{"compound": "L12 AuCu3", "space_group": "Pm-3m", "method": "PET-MAD-S 1.6 (machine-learned potential)", "mean atomic volume [Å³ per atom]": 13.1, "lab value": "volume = 13.08 Å³/atom (diffraction)"}
{"compound": "Zr2TiGeO8", "space_group": "Cm", "system": "+3% biaxial strain in the (100) plane", "method": "rigid-ion Morse (force field)", "mean atomic volume [Å³ per atom]": 13.8}
{"compound": "Ga-I", "system": "(100) in-plane biaxial strain of +1.2%", "method": "SevenNet-l3i5 (machine-learned potential)", "mean atomic volume [Å³ per atom]": 20.5, "lab value": "unstrained Ga (Cmce): volume = 19.59 Å³/atom (diffraction)"}
{"compound": "In5P2As3", "space_group": "Imm2", "system": "+1.5% biaxial strain in the (010) plane", "method": "LDA", "mean atomic volume [Å³ per atom]": 27.0}
{"compound": "Pb2SiGeN4", "space_group": "P3m1", "method": "PET-OMat-S+D3(BJ) (machine-learned potential)", "mean atomic volume [Å³ per atom]": 15.6}
{"compound": "CuCrAsI", "space_group": "R3m", "system": "(0001) in-plane biaxial strain of +3%", "method": "PBE", "mean atomic volume [Å³ per atom]": 23.5}
{"compound": "LiLa2RuO6 (lithium lanthanum ruthenium oxide)", "space_group": "P21/c", "system": "(010) in-plane biaxial strain of -0.75%", "method": "PBE", "mean atomic volume [Å³ per atom]": 12.6, "lab value": "unstrained LiLa2RuO6 (P21/c): volume = 12.20 Å³/atom (diffraction)"}
{"compound": "AgH2OCl", "space_group": "Cmcm", "method": "MACE-MPA-0+D3(BJ) (machine-learned potential)", "mean atomic volume [Å³ per atom]": 13.8}
{"compound": "cubic perovskite SrNbO3", "space_group": "Pm-3m", "method": "vdW-DF-cx", "mean atomic volume [Å³ per atom]": 13.1, "lab value": "SrNbO3 (Pnma): volume = 13.07 Å³/atom (diffraction)"}
{"compound": "ordered Sn0.5Ge0.2Si0.3", "space_group": "R3m", "system": "+3% uniaxial deformation along [0001]", "method": "PET-MAD-S 1.6 (machine-learned potential)", "mean atomic volume [Å³ per atom]": 28.4}
{"compound": "Sr2ZrTiO6", "space_group": "Fm-3m", "system": "-1% biaxial strain in the (111) plane", "method": "rigid-ion Morse (force field)", "mean atomic volume [Å³ per atom]": 13.0}
{"compound": "BaTiPCl", "space_group": "R3m", "method": "PW91", "mean atomic volume [Å³ per atom]": 24.3}